Calculated properties

formula & space group & case & experimental value & functional & cell volume per atom [A^3/atom] \\
\hline
GdCrRu$_4$Si$_3$ & P4/nmm & - & - & r²SCAN & 15.0 \\
TiFeH$_2$ & Cmmm & - & TiFeH2 (P2/m): volume = 7.78 Å³/atom (diffraction) & r²SCAN & 7.7 \\
LuNi2Si2 & P4/nmm & no spin & - & r²SCAN & 14.1 \\
K$_2$TlSb & Fm$\bar{3}$m & - & - & r2SCAN+rVV10 & 34.2 \\
Sm$_2$Ta$_2$O$_7$Cl$_2$ & C2/m & - & - & r²SCAN & 14.5 \\
BiCl3 & P21/c & - & BiCl3 (Pna21): volume = 27.58 Å³/atom (diffraction) & r2SCAN+D4 & 26.3 \\
rubidium hydroxide (RbOH) & P4mm & - & - & r2SCAN+rVV10 & 14.7 \\
Ti2Be3Si & P63/mmc & - & - & r²SCAN & 11.5 \\